Calculated properties

PBE+D3 predicts that SmPO4 (samarium(III) phosphate) (P2_1/c, No. 14) has an electronic contribution to the dielectric constant of 3.52.
r2SCAN+U+rVV10 with independent particles and G0W0's gap predicts that CdCl2-type cobaltous chloride (structure optimized with r2SCAN+rVV10+U) has an electronic contribution to the dielectric constant of 3.76.
DFT (LDA) gives zinc-blende boron monophosphide (F-43m, No. 216) an electronic contribution to the dielectric constant of 9.18. In experiments on it, the electronic permittivity is 8.2 (zinc-blende).
HSEsol gives neodymium aluminum oxide perovskite (R-3c, No. 167) an electronic contribution to the dielectric constant of 4.10.
DFT (LDA) gives Li2GeO3 (Cmc21) an electronic contribution to the dielectric constant of 3.08.
revPBE+D3 gives zinc aluminate spinel (Fd-3m, No. 227) an electronic contribution to the dielectric constant of 3.43.
RPBE predicts that calciotantite (CaTa4O11) has an electronic contribution to the dielectric constant of 5.14.
revPBE predicts that Ca3Al2Si3O12 garnet has an electronic contribution to the dielectric constant of 3.22.
B3LYP gives Gd-211 (Gd-211) an electronic contribution to the dielectric constant of 4.33.
HSEsol predicts that K2Mo2O7 (P-1) has an electronic contribution to the dielectric constant of 3.04.
HSEsol predicts that SrGa2O4 (strontium gallate) (P2_1/c, No. 14) has an electronic contribution to the dielectric constant of 3.06.
r2SCAN+rVV10 gives KCl (muriate of potash) an electronic contribution to the dielectric constant of 2.29. As measured, it has an electronic permittivity of 2.2 (rock salt).
HSEsol gives CdTe (cadmium(II) telluride) an electronic contribution to the dielectric constant of 7.21. In the lab, it shows an electronic permittivity of 7.1.
r2SCAN+D3 predicts that Li2B4O7 (LB4) (I4_1cd, No. 110) has an electronic contribution to the dielectric constant of 2.55.
DFT-HSE06 gives Ag2MoO4 (Fd-3m) an electronic contribution to the dielectric constant of 4.09.
DFT-HSE06 predicts that BaSm2ZnO5 (Pnma, No. 62) has an electronic contribution to the dielectric constant of 4.07.